DFT results

Within r2SCAN meta-GGA, AlScInLuO6 (space group R3) is found to have a formation energy of -3.16 eV/atom.
KBBF (KBe2BO3F2) (space group R32) (-1.5% biaxial strain in the (0001) plane) was studied in DFT (PBE), where its volume equals 12.3 Å³/atom. Experimentally, unstrained KBe2BO3F2 (R32) has a volume of 11.78 Å³/atom (diffraction).
Within rev-vdW-DF2, HgGeS2 (space group P-6m2) (on the lattice of HgSnS2) is found to have a density of states within about 0.2 eV of the Fermi level of 0.224 states/eV per atom.
In3AuSn (space group Cm) (-2.4% biaxial strain in the (001) plane) was studied in PET-MAD-S 1.6 (machine-learned potential), where its volume equals 24.2 Å³/atom.